Calculations on Y2HfZrO7 (Imma) with SevenNet-l3i5 (machine-learned potential) yield a volume per atom of 13.4 Å3/atom.
With PBE, we obtain for InAlN2 (Cm) a volume per atom of 13.1 Å3/atom.
Calculations on Nb2RhGa (Pmmm) with MACE-MPA-0 (machine-learned potential) yield a volume per atom of 16.2 Å3/atom.
Calculations on Ba2ZrPbO6 (P4/mmm) with revPBE yield a volume per atom of 16.0 Å3/atom.
With PET-MAD-S 1.6+D3(BJ) (machine-learned potential), we obtain for Al2PSb (Cm) a volume per atom of 24.4 Å3/atom.
Calculations on LiCaMg3B3N6 (R-3m) with PBEsol yield a volume per atom of 10.5 Å3/atom.
With PBEsol, we obtain for MoP2 (C2/m) a volume per atom of 14.3 Å3/atom.
With PBEsol, we obtain for MnFeO3 (R3c) (remark: not the ground state) a volume per atom of 9.6 Å3/atom.
With PET-OMat-S (machine-learned potential), we obtain for β-SrSi2 a volume per atom of 23.0 Å3/atom. In the lab, it shows a volume of 22.63 Å³/atom (diffraction).
With PBE, we obtain for BaSrHf2O6 (Fm-3m) a volume per atom of 14.5 Å3/atom.
Calculations on MoRu2IrO8 (Pm) with MACE-MPA-0 (machine-learned potential) yield a volume per atom of 11.3 Å3/atom.
Calculations on Bi2TaSbO8 (Cm) with PBE yield a volume per atom of 14.3 Å3/atom.
Calculations on AgPb (Pm-3m) with EAM (force field) yield a volume per atom of 23.1 Å3/atom.
Calculations on zinc-blende TiC (F-43m) with SevenNet-l3i5 (machine-learned potential) yield a volume per atom of 13.2 Å3/atom. Measurements on TiC (Fm-3m) find a volume of 10.13 Å³/atom (diffraction).
Calculations on Hg4Te3Se (P-43m) with PBE+D4 yield a volume per atom of 34.2 Å3/atom.
With LDA, we obtain for InGaAl2N4 (Pm) a volume per atom of 11.7 Å3/atom.